Calculated properties

Task: estimate the PBEsol result for a Zn-for-Se substitution (4-fold site) in Bi$_{2}$Se$_{3}$O$_{10}$ (C2/c) (site fraction 1/6).
Answer: a-axis length 14.32 angstrom, cell parameter along the b axis 8.096 angstrom, lattice parameter c 7.673 angstrom, mean distance between the dopant and its 4 nearest neighbours 1.939 angstrom and ΔV$_{atom}$/V$_{atom}$ -3.211 %

Task: estimate the r2SCAN result for a Ge-for-Sb substitution in Sc$_{2}$SbO$_{2}$ (I4/mmm) (site fraction 1/5).
Answer: a-axis length 3.611 angstrom, lattice parameter c 12.66 angstrom, mean distance between the dopant and its 20 nearest neighbours 3.483 angstrom and ΔV$_{atom}$/V$_{atom}$ -0.190 %

Task: estimate the r2SCAN result for TaTi$_{2}$ZrN$_{4}$ (P2/m).
Answer: a-axis length 5.346 angstrom, cell parameter along the b axis 3.089 angstrom and lattice parameter c 5.354 angstrom

Q: What does HSE06 give for hexagonal lutetium sesquioxide?
A: The a-axis length is 3.576 angstrom, the lattice parameter c is 5.778 angstrom, the mass density is 10.33 g/cm³, the average nearest-neighbor distance ⟨d$_{NN}$⟩ is 2.224 angstrom and the mean bond length at the Lu site for 7-fold coordination is 2.328 angstrom.
In experiments on Lu2O3 (phase not stated), the density is 9.42 g/cm³ (cubic).

Task: estimate the r2SCAN result for a S-for-Se substitution in SnHgCu$_{2}$SeTe$_{3}$ (Cm) (site fraction 1/4).
Answer: a-axis length 8.684 angstrom, cell parameter along the b axis 8.697 angstrom, lattice parameter c 7.422 angstrom, mean distance between the dopant and its 4 nearest neighbours 2.440 angstrom and ΔV$_{atom}$/V$_{atom}$ -0.855 %

Q: What does r2SCAN give for a N-for-O substitution (site 1 of 2) in Mn$_{2}$GaLiO$_{6}$ (R3) (N doping level: 8.33%) (remark: doubtful)?
A: The a-axis length is 4.911 angstrom, the lattice parameter c is 13.14 angstrom, the mean distance between the dopant and its 4 nearest neighbours is 2.031 angstrom and the ΔV$_{atom}$/V$_{atom}$ is 0.655 %.

Task: estimate the PBEsol result for a Sn-for-Pb substitution in InPbCsCl$_{6}$ (P312) (site fraction 1/6).
Answer: a-axis length 7.113 angstrom, lattice parameter c 7.412 angstrom, mean distance between the dopant and its 6 nearest neighbours 2.831 angstrom and ΔV$_{atom}$/V$_{atom}$ -0.233 %

Task: estimate the r2SCAN result for Zn substituting for Al in CuAlSe2 (R3m) (1 in 7).
Answer: a-axis length 3.955 angstrom, lattice parameter c 19.31 angstrom, mean distance between the dopant and its 4 nearest neighbours 2.503 angstrom and ΔV$_{atom}$/V$_{atom}$ -0.125 %

Task: estimate the r2SCAN result for a Cl-for-O substitution (site 11 of 12) in Al$_{15}$Fe$_{9}$O$_{32}$ (C2/m) (site fraction 1/32) (remark: not the ground state).
Answer: a-axis length 10.21 angstrom, cell parameter along the b axis 5.783 angstrom, lattice parameter c 19.02 angstrom, mean distance between the dopant and its 4 nearest neighbours 2.388 angstrom and ΔV$_{atom}$/V$_{atom}$ 1.885 %

Q: What does HSE06 give for a Se-for-S substitution (site 2 of 2) in Bi$_{3}$ScS$_{6}$ (R$\bar{3}$) (site fraction 1/24)?
A: The a-axis length is 11.96 angstrom, the lattice parameter c is 12.90 angstrom, the mean distance between the dopant and its 4 nearest neighbours is 2.870 angstrom and the ΔV$_{atom}$/V$_{atom}$ is 0.635 %.

Q: What does r2SCAN give for CoCr$_{2}$B$_{2}$ (P4/mbm)?
A: The a-axis length is 5.484 angstrom and the lattice parameter c is 2.975 angstrom.

Task: estimate the r2SCAN result for an In-for-Au substitution (site 2 of 5) in AlAg$_{3}$Au$_{12}$ (P4/mmm) (site fraction 1/24).
Answer: a-axis length 4.211 angstrom, lattice parameter c 15.71 angstrom, mean distance between the dopant and its 12 nearest neighbours 2.873 angstrom and ΔV$_{atom}$/V$_{atom}$ 0.850 %

Task: estimate the r2SCAN result for Sb substituting for Te in Mg2Cd2S3Te (P3m1) (1 in 4).
Answer: a-axis length 4.184 angstrom, lattice parameter c 13.84 angstrom, mean distance between the dopant and its 4 nearest neighbours 2.741 angstrom and ΔV$_{atom}$/V$_{atom}$ -0.452 %

Task: estimate the r2SCAN result for ZnAgZr$_{4}$ (P4/mmm).
Answer: a-axis length 3.278 angstrom, lattice parameter c 11.63 angstrom, mass density 7.152 g/cm³, average nearest-neighbor distance ⟨d$_{NN}$⟩ 2.968 angstrom and smallest interatomic separation 2.907 angstrom

Q: What does r2SCAN give for an Ir-for-Sn substitution in rock-salt stannous telluride (site fraction 1/16)?
A: The a-axis length is 6.306 angstrom, the mean distance between the dopant and its 6 nearest neighbours is 2.778 angstrom and the ΔV$_{atom}$/V$_{atom}$ is -3.010 %.

Task: estimate the r2SCAN result for Pt3Pd2Zn4 (P-3m1).
Answer: a-axis length 4.283 angstrom, lattice parameter c 8.067 angstrom, mass density 13.73 g/cm³, average nearest-neighbor distance ⟨d$_{NN}$⟩ 2.563 angstrom and smallest interatomic separation 2.532 angstrom

Q: What does r2SCAN give for a Mg-for-Si substitution in eulytine (bismuth orthosilicate) (site fraction 1/6)?
A: The a-axis length is 10.35 angstrom, the mean distance between the dopant and its 4 nearest neighbours is 1.926 angstrom and the ΔV$_{atom}$/V$_{atom}$ is 1.172 %.

Q: What does r2SCAN give for CuMgKS$_{2}$ (P2/c)?
A: The a-axis length is 7.116 angstrom, the cell parameter along the b axis is 5.381 angstrom and the lattice parameter c is 6.440 angstrom.

Task: estimate the r2SCAN result for a Zr-for-Sc substitution (next to 5 As and 1 Te) in Sc$_{4}$As$_{3}$Te (Cmmm) (site fraction 1/16).
Answer: a-axis length 7.902 angstrom, cell parameter along the b axis 11.16 angstrom, lattice parameter c 3.928 angstrom, mean distance between the dopant and its 6 nearest neighbours 2.792 angstrom and ΔV$_{atom}$/V$_{atom}$ -0.110 %

Q: What does r2SCAN give for an Al-for-Cu substitution in chalcopyrite-type CuPN$_{2}$ (site fraction 1/8)?
A: The a-axis length is 4.485 angstrom, the lattice parameter c is 7.673 angstrom, the mean distance between the dopant and its 4 nearest neighbours is 1.896 angstrom and the ΔV$_{atom}$/V$_{atom}$ is 1.117 %.

Q: What does r2SCAN give for K2Mo3As3 (P-6m2)?
A: The a-axis length is 10.17 angstrom and the lattice parameter c is 4.434 angstrom.

Q: What does r2SCAN+rVV10 give for TiSnPt2S8 (P2/m)?
A: The a-axis length is 6.198 angstrom, the cell parameter along the b axis is 3.542 angstrom and the lattice parameter c is 10.93 angstrom.

Task: estimate the r2SCAN result for WV (Fd$\bar{3}$m).
Answer: a-axis length 6.155 angstrom, mass density 13.38 g/cm³, average nearest-neighbor distance ⟨d$_{NN}$⟩ 2.665 angstrom and smallest interatomic separation 2.665 angstrom

Q: What does r2SCAN+D3(BJ) give for NiNbTe$_{5}$ (Cmcm)?
A: The a-axis length is 3.680 angstrom, the cell parameter along the b axis is 13.27 angstrom, the lattice parameter c is 15.10 angstrom, the mass density is 7.111 g/cm³, the average nearest-neighbor distance ⟨d$_{NN}$⟩ is 2.633 angstrom and the mean interlayer spacing ⟨d⟩ is 6.635 angstrom.
In experiments on it, a = 3.656, b = 13.075, c = 15.111 Å (X-ray diffraction, on the paper's own axes).

Task: estimate the PBEsol result for AgNiPt$_{4}$ (P4/mmm).
Answer: a-axis length 2.738 angstrom, lattice parameter c 11.61 angstrom, mass density 18.06 g/cm³, average nearest-neighbor distance ⟨d$_{NN}$⟩ 2.660 angstrom and smallest interatomic separation 2.582 angstrom

Task: estimate the r2SCAN result for PdLaMg (P$\bar{6}$2m).
Answer: a-axis length 7.757 angstrom and lattice parameter c 4.153 angstrom
Measurements on it find a = 7.736 Å (ZrNiAl type).

Task: estimate the r2SCAN result for AuFe$_{2}$Hf$_{5}$ (I4/mcm).
Answer: a-axis length 7.195 angstrom and lattice parameter c 11.31 angstrom

Task: estimate the r2SCAN result for GeSi$_{5}$ (P2).
Answer: a-axis length 5.477 angstrom, cell parameter along the b axis 5.477 angstrom and lattice parameter c 8.656 angstrom

Task: estimate the r2SCAN result for Al$_{2}$Sr$_{3}$Ge$_{4}$ (C2/m).
Answer: a-axis length 12.71 angstrom, cell parameter along the b axis 4.183 angstrom, lattice parameter c 8.879 angstrom, mass density 4.561 g/cm³, average nearest-neighbor distance ⟨d$_{NN}$⟩ 2.752 angstrom and cell angle beta (conventional cell) 110.4 °

Q: What does r2SCAN+D3(BJ) give for VMo2NbS8 (Cm)?
A: The a-axis length is 24.79 angstrom, the cell parameter along the b axis is 3.215 angstrom and the lattice parameter c is 5.583 angstrom.

Task: estimate the r2SCAN result for HfNb2Mo (P4/mmm).
Answer: a-axis length 3.247 angstrom, lattice parameter c 6.953 angstrom, mass density 10.43 g/cm³, average nearest-neighbor distance ⟨d$_{NN}$⟩ 2.826 angstrom and smallest interatomic separation 2.769 angstrom

Q: What does PBEsol give for a substitutional W dopant in face-centered cubic nickel (W doping level: 12.5%)?
A: The a-axis length is 3.529 angstrom, the mean distance between the dopant and its 12 nearest neighbours is 2.496 angstrom and the ΔV$_{atom}$/V$_{atom}$ is 5.918 %.